Compound & Symmetry & System & Method & Remark & Theoretical band gap [eV] & measured \\
\hline
Ca2SnTe3 & Immm, #71 & (010) surface, 9.5-Å-thick slab & HISS & - & 1.76 & - \\
AlIrTaTc & F-43m, #216 & - & HSE06 & doubtful & 0.31 & - \\
BaGa2Ir & R-3m, #166 & - & HISS & - & 0.00 & - \\
Hf3N4 & C2/m, #12 & (001) surface, 10.8-Å-thick slab & HSEsol & - & 2.63 & bulk Hf3N4 (I-43d): band gap 2.05 eV (soft X-ray absorption and emission spectroscopy) \\
Al6SeTe7 & Pm, #6 & - & SG4 & - & 0.00 & - \\
F6MoNa & Fm-3m, #225 & (001) surface, 4.2-Å-thick slab & SOGGA & doubtful: the gap is so narrow that the bands may be crossed or inverted & 0.13 & - \\
pyrite-type GeN2 & Pa-3 & - & optB88-vdW & - & 2.69 & - \\
Hg4MgSSe3Te & C2221, #20 & - & HSE06 & - & 0.25 & - \\
AsIn2P & Pca21, #29 & - & PBEsol & doubtful: the gap is so narrow that the bands may be crossed or inverted & 0.05 & - \\
Ca3Zn4 & Immm, #71 & (010) surface, 11.1-Å-thick slab & HSE06 & - & 0.00 & - \\
AsBa3Na3Sb2 & P-62m, #189 & (10-10) surface, 14.4-Å-thick slab & r²SCAN & - & 0.85 & - \\
MgBeSe2 & I-42d & (110) surface, 4.0 Å film & r²SCAN & - & 4.01 & - \\